Computed values

BiSbTe3 (space group R3m)
functional: PBE+D3
remark: doubtful: the gap is so narrow that the bands may be crossed or inverted
calculated Eg (direct): 0.090 eV

TaNbSe8 (space group P422)
functional: PET-MAD-S 1.6 (machine-learned potential)
formation energy: -0.59 eV atom⁻¹

LuScPt2Bi2 (space group R3m), zinc incorporated on the platinum sublattice (next to 4 Bi, 3 Lu and 1 Sc), site fraction 1/8
functional: r2SCAN meta-GGA
lattice parameter a: 4.649 Å
unit-cell edge length c: 22.86 Å
average of the 8 shortest interatomic distances from the doping site: 2.897 Å
lattice volume change on a per-atom basis: 1.231 %

Bi3Sb2AsSe3Te6, 2D sheet
functional: revTPSS
remark: doubtful: it includes the strain energy of another functional's geometry
formation energy: -0.18 eV atom⁻¹

zirconium nitride (ZrN) (space group Immm)
functional: DFT (PBEsol)
cell volume per atom: 11.8 Å^3/atom
experiment: ZrN (Fm-3m): volume 11.99 Å³/atom (diffraction)

NbWMo2S8 (space group P3m1), neutral missing molybdenum atom (site 1 of 2), 36-site supercell
functional: PBE+D3(BJ)
density of states within about 0.4 eV of the Fermi energy: 0.412 states/eV per atom

(0 0 1)-oriented rutile tin dioxide surface, 6.5 Å thick film
functional: optB86b-vdW
electron affinity (EA): 6.37 eV
experiment: SnO2 (P42/mnm): electron affinity 4.3 eV

As4P (space group Cm), neutral P-on-As antisite (site 8 of 8), 30-atom cell
functional: DFT (PBE)
density of states within about 0.4 eV of the Fermi energy: 0.128 states/eV per atom

4H-SiC (space group P63mc), (10-10) surface, 5.3 Å film, hydrogen-capped
functional: HSE06@PBE
calculated Eg (direct): 4.216 eV
experiment: bulk SiC (3C, F-43m): smallest direct gap 6.0 eV (298 K)

SnSi3 (space group P2_1/m)
functional: DFT (PBEsol)
formation energy: 0.15 eV atom⁻¹

NbRu2Ir (space group P4/mmm), neutral ruthenium on the iridium site, 32-atom cell, chemical potentials of the pure elements
functional: DFT (PBEsol)
ΔEf: 0.84 eV

(1 0 0)-oriented ZrHfO4 surface (space group I-4m2), 8.1 Å thick film
functional: DFT (PBEsol)
VBM depth below vacuum: 6.78 eV